Simulation summary

Calculations on the gas-phase dissociative electron attachment e⁻ + Hf(SiH3)(NMe2)3 → Hf(NMe2)3 + SiH3⁻ with ωB97M-V//ωB97X-D3(BJ) (remark: not checked against measurements) yield a reaction threshold energy from thermochemistry at 0 K of 1.75 eV.
Calculations on ZrO2 (Pca21) (polar orthorhombic structure, axes b < c < a) with RPBE yield a lattice parameter a of 5.388 Å, a b-axis lattice constant of 5.129 Å and a lattice parameter c of 5.166 Å. When it is measured, a = 5.26, b = 5.068, c = 5.077 Å (diffraction, on the paper's own axes).
Calculations on I loss from MoI4* to form MoI3* and I* on the Si-terminated (112) facet of tetragonal-phase MoSi2 already carrying 16.9 Si adatoms per nm² (1.24 nm² cell) with optB88-vdW//rev-vdW-DF2 (remark: the same calculation in rev-vdW-DF2 missed its lab check on clean surfaces' barriers; the layer has a lower arrangement that the search missed; the surface itself rearranges; counts from the reactant's rearranged layer) yield a saddle-point energy with respect to the gaseous reactant of -3.27 eV.
Calculations on interstitial Cu in 2H-MoS2 (P63/mmc) with HSE (remark: a lower state may be missing; less sure for a partly filled d or f shell; this method missed its lab check) yield a donor ionization energy (1+/0) of 0.11 eV.
Calculations on the transition state of the gas-phase abstraction Mo((CH3)3CN)2Cl2 + H → Mo((CH3)3CN)2Cl + HCl (doublet path) with ωB97X-D3(BJ) yield an imaginary frequency magnitude of 94 cm^-1, a bond length d_Mo–H of the additional bond between the two reacting species of 1.83 Å, a Mayer bond index of the additional Mo–H bond joining the two reactants of 0.49, a Σq_Hirshfeld (atoms of reactant 1) of -0.03 e and a total spin population on the atoms of the first reactant of 0.82.
With r²SCAN, we obtain for Os (P6_3/mmc, #194) (in shear on (0001) along [2-1-10], other stresses relaxed) (remark: not checked against measurements; approximate; only a few wavevectors were tested) a true stress at the onset of the first instability (soft phonon mode) of 20.6 GPa and an engineering shear strain γ at first instability of 8.4 %.
Calculations on diffusion of the pair of substitutional Si and a vacancy on Al sites along the coincidence interface of Al3Sc(111) with Ti-terminated TiN(111) (matched at 1:4 surface cells, rotated by 0°, TiN strained by -3.4% and -3.4%) with r²SCAN (remark: this method missed its lab check; an idealized interface) yield an energy change on moving the defect from bulk Al3Sc to the boundary (negative if energetically favourable) of -0.29 eV.
Calculations on acid hydrolysis of the Al–N bond in the AlN cluster model AlCl2(H2O)-NH2 by aqueous H3O⁺ (3 further explicit waters, etchant at 1 mol/L, hydrolysis) with r2SCAN-D4/SMD//B3LYP-D4 (remark: this method missed its lab check; the metal has fewer neighbors than in many solids, so may react far more easily than its film; the metal may hold too few waters; ωB97M-V's barriers on metals are below measured ones) yield a Gibbs free energy of activation ΔG‡ at 25 °C for the greatest climb from the reactants or any previously reached minimum of 57.6 kJ/mol and a lg(k/s⁻¹) per bond from Eyring theory at 25 °C and c(etchant) = 1 mol/L of 2.7.
With HSE06 on r2SCAN+rVV10 geometries, we obtain for Pca2₁ ZrO2:N (3.12% anion-site substitution, 1.56% of O sites vacant for charge compensation) ((111) film at +2% biaxial strain, Zr32O61N2 cell, uniform polarization reversal through the tetragonal structure) (remark: not checked against measurements; probably an upper bound; the tetragonal structure is distorted) a ferroelectric switching barrier of 21.9 meV per formula unit.
With r2SCAN on HSE06 geometries, we obtain for the titanium–vacancy complex (Ti_Mg–Va_O) in rock-salt MgO (charge 0, spin 1, about C4v symmetry, nucleus: O with 6 Mg at 2.10 to 2.11 Å, 4.59 Å from the atom with the most spin, mean of 4 alike) (remark: in a test radical the isotropic part was over 25% off the all-electron value) a Fermi contact hyperfine coupling a_iso of ¹⁷O of 3.27 MHz and an A_dip(¹⁷O) (A∥ = A_iso + 2A_dip) of 0.21 MHz.
Calculations on the reaction RhCl3* → RhCl2* + Cl* on Si-terminated MnP-type RhSi(011) (axes b < a < c) precovered with 20.2 Rh per nm² (1.58 nm² cell) with RPBE//rev-vdW-DF2 (remark: the saddle is mainly another motion than the bond's breaking) yield a saddle-point energy with respect to the gaseous reactant of -3.99 eV.
Calculations on a gain peak (mostly the O-H stretch of weakly hydrogen-bonded OH bonded to two Al) in the infrared difference spectrum (after less before, reacting groups only, field normal to the surface, 20 cm-1 line width) of the step O-H* + HfI4 → O-HfI3* + HI on hydroxylated alpha-Al2O3 (0001) carrying 15.3 × 10¹⁴ bridging OH/cm² (1.4 nm² cell) with r2SCAN+rVV10 (remark: not checked against measurements; the product may have lower forms) yield an IR band strength gained per cell, quoted for a single line with the same peak height of 130 km/mol.
Calculations on HfO2:Gd (Pca2₁, 6.25% cation-site substitution, 1.56% of O sites vacant for charge balance) (clamped to the polar phase's (111) plane at -1% biaxial strain, in its own lowest orientation, one quasi-random Hf30Gd2O63 cell) with r2SCAN+rVV10 yield an effective coordination number of gadolinium of 6.4, a mean bond length of gadolinium atoms of 2.282 Å, an effective coordination number of hafnium of 6.7, a mean bond length of hafnium atoms of 2.123 Å, an effective coordination number of oxygen of 3.4 and a mean bond length of oxygen atoms of 2.127 Å.
With r2SCAN+rVV10 with HSE06 band edges, we obtain for phosphorus at the antimony position (P_Sb) in Al2SbAs (P-4m2, #115) (an ordered alloy) an only stable charge state of 0.00 e.
With optB88-vdW on rev-vdW-DF2 geometries, we obtain for an ordered monolayer of the amine C8H19N (R-NH2 → RNH2*, R = octyl) on clean Ni(111) single-crystal surface (4.81 molecules per nm², 1 per cell) (remark: not checked against measurements) a reaction energy per molecule relative to the uncoated surface and gas-phase molecules (negative = favorable) of -1.71 eV.
Calculations on the reaction O-SiMe3* + Zr(NMe2)4 → O-Zr(NMe2)3* + SiMe3(NMe2) (inhibitor's displacement; following O-H* + SiMe3(NMe2) → O-SiMe3* + HNMe2; the grafted Si is bonded to one O of the surface) on hydroxylated α-cristobalite SiO2(101) with 4.9 single silanols per nm² (1.63 nm² cell) with r2SCAN+rVV10 yield a change in the pre-reaction adsorption energy on including ZPE of 0.00 eV.
Calculations on atomic H on the Si/Ti-terminated C54-TiSi2(131) surface (axes a < b < c, 1.4 H atoms/nm², most stable site) with r2SCAN+rVV10 on rescaled rev-vdW-DF2 geometries (remark: the same calculation in rev-vdW-DF2 missed its lab check on pure metals) yield an adsorption energy per H atom with respect to H2 gas (negative when exothermic) of -0.29 eV.
With r2SCAN with HSE06 band edges, we obtain for scandium at the copper position (Sc_Cu) in cuprite Cu2O (in the growth that favours it most, with chemical potentials relative to the elements of -7.3 eV for Sc and 0 eV for Cu) (remark: not checked against measurements) an E_f(q = +2, E_F = E_VBM) of 2.09 eV, an E_f(q = +1, E_F = E_VBM) of 3.60 eV, an E_f(q = 0, E_F = E_VBM) of 5.42 eV and a formation energy (E_F = E_g/2) of 4.12 eV.
With r2SCAN ΔSCF on r2SCAN+rVV10 geometries, we obtain for a C atom (in a molecule with no bond to the surface; bonded to H and 2 C; one of 6 alike) of intact adsorbed benzene on uncovered (111) face of copper (coverage 1.14 per nm²) (remark: not checked against measurements; a charge-transfer final state, so the main line may lie higher) a core-level C 1s binding-energy shift (relative to C bonded to H and 2 C in gaseous C6H6, after adding the adsorbate-free surface's work function) of -1.00 eV and a final-state (screening) part of the C 1s shift (relative to C bonded to H and 2 C in gaseous C6H6, after adding the adsorbate-free surface's work function) of -2.62 eV.
With HSE, we obtain for tungsten at the titanium position (W_Ti) in antiferrodistortive SrTiO3 (charge +1, spin 1/2, about C1 symmetry, nucleus: Ti with 6 O at 1.89 to 2.00 Å, 3.92 Å from the atom with the most spin) (remark: some of the distortion may be the host's own) a spin-up minus spin-down electron count in the atom's Voronoi cell of 0.072 electrons, a net s-electron spin within the atom's projector augmented-wave sphere of 0.001 electrons, a p-projected spin magnetization within the atom's PAW sphere of 0.001 electrons and a d-orbital spin population in the atom's PAW sphere of 0.071 electrons.
With LDA, we obtain for TiO2 (anatase, 8 f.u.) with Al on 1 of the Ti sites and 1 H in interstitial positions (lowest arrangement found, stress-free, space group P1, the ideal anatase cell's axes a ≤ b) (remark: the same calculation in r2SCAN+rVV10 missed its lab check) a relative contribution of the soft mode to the lattice dielectric constant along b of 0.20.
Calculations on interstitial hydrogen near the interface between amorphous HfO2 and monolayer WSe2 (5.3 Å into the amorphous HfO2 from interface 1, bonded to 1 O at charge +1, bonded to 3 Hf at charge -1) with HISS (remark: one site in one model; its depth differs with its charge; the same calculation in HSE06 missed its lab check) yield a CTL (+1/-1) referenced to the VBM of single-layer WSe2 of 1.63 eV.
Calculations on a Zn atom (neighbours O at 1.92, 1.98 and 1.99 Å; H at 1.63 Å; nearest metal In at 3.15 Å; 1.63 Å from the defect) at interstitial H (charge -1; as H on metal; nearest metals Zn at 1.6 Å, In at 1.9 Å, In at 2.3 Å, Zn at 3.0 Å and Zn at 3.5 Å) in amorphous In-Ga-Zn oxide (In:Ga:Zn = 3:1:1) with r2SCAN ΔSCF (remark: not checked against measurements; a learned potential made the glass; usually not the lowest form at this charge; without the cell's charged background, about 0.2 eV higher per unit of positive charge) yield a Zn 2p core-level binding energy shift relative to the Zn average in the defect-free film of 0.13 eV.
With ωB97X-D3(BJ), we obtain for gaseous MnCp(CO)2(CNMe)⁺ (doublet, cation of: dicarbonyl(cyclopentadienyl)(methyl isocyanide)manganese) a zero-point energy of 4.127 eV.